Calculated properties

Compound & Space group & Functional & Calculated band gap [eV] & expt. \\
\hline
Na$_{3}$BiO$_{4}$ & P2/c, No. 13 & DFT-HSE06 & 2.71 & band gap 2.61 eV (monoclinic, powder) \\
La3NS3 & Pnma & DFT-HSE06 & 2.22 & - \\